Simulation summary

formula; symmetry; system; method; remark; result; experiment
willemite-II silicon nitride; No. 220; point defect In_Si, 1 out of 12; DFT-PBEsol; -; "calculated widest gap near the Fermi level 3.675 eV; calculated gap between filled and empty levels 0.000 eV"; undoped Si3N4 (amorphous): band gap 5.0 eV (298 K)
Na2BrF; P4/mmm; Cl substituting for Br, 1 in 8; DFT (LDA); -; "calculated widest gap near the Fermi level 4.279 eV; calculated gap between filled and empty levels 4.279 eV"; -
GaAl₅P₆; No. 8; point defect Se_P (site 2 of 6), 1 out of 18; DFT-PBE; -; "calculated widest gap near the Fermi level 1.757 eV; calculated gap between filled and empty levels 0.000 eV"; -
ordered MoS₀.₂₅Se₁.₇₅; No. 6; point defect S_Se⁰ (site 4 of 7), 24-atom supercell; HSE06@PBE; -; "calculated widest gap near the Fermi level 1.284 eV; calculated gap between filled and empty levels 1.284 eV"; -
Ga₅AlN₅P; No. 146; -; DFT-HSE06; -; "calculated widest gap near the Fermi level 2.694 eV; calculated gap between filled and empty levels 2.694 eV"; -
γ-tungsten(VI) oxide; -; point defect Va_O⁰ (site 6 of 6), 32-atom supercell; optB86b-vdW; doubtful; calculated widest gap near the Fermi level 1.270 eV; undoped WO3 (P21/c): band gap 2.76 eV
silicon diselenide; No. 15; -; DFT-HSE06; -; "calculated widest gap near the Fermi level 2.441 eV; calculated gap between filled and empty levels 2.441 eV"; SiSe2 (phase not stated): band gap 2.4 eV
FeSi-type RuSi; P213; neutral Ru vacancy, 32-atom cell; PBE0; -; "calculated widest gap near the Fermi level 0.748 eV; calculated gap between filled and empty levels 0.000 eV"; undoped RuSi (P213): band gap 0.31 eV (activated resistivity)
TiSiC2; R3m; under -1% of biaxial strain in the (0001) plane (on the ordered crystal's own axes); DFT-HSE06; -; "calculated widest gap near the Fermi level 2.153 eV; calculated gap between filled and empty levels 2.153 eV"; -
ReSTe; No. 119; point defect Va_S⁰, 24-atom supercell; PBE0; doubtful: the moment doesn't fit the electron count, so bands are partly filled on this k-mesh; "calculated widest gap near the Fermi level 0.280 eV; calculated gap between filled and empty levels 0.000 eV; net spin moment of the cell 1.5 μB; largest spin moment on one atom 0.656 μB"; -
GeSi₅; No. 119; point defect As_Si (site 1 of 3), 1 out of 25; DFT-PBE; doubtful: the k-points may have missed a band edge, or a crossing of bands; calculated widest gap near the Fermi level 0.657 eV; -
silica; No. 182; point defect As_O (site 2 of 2), 1 out of 24; HSEsol; -; "calculated widest gap near the Fermi level 2.822 eV; calculated gap between filled and empty levels 0.000 eV; net spin moment of the cell 1 μB; largest spin moment on one atom 0.321 μB"; undoped SiO2 (phase not stated): band gap 9.0 eV (300 K)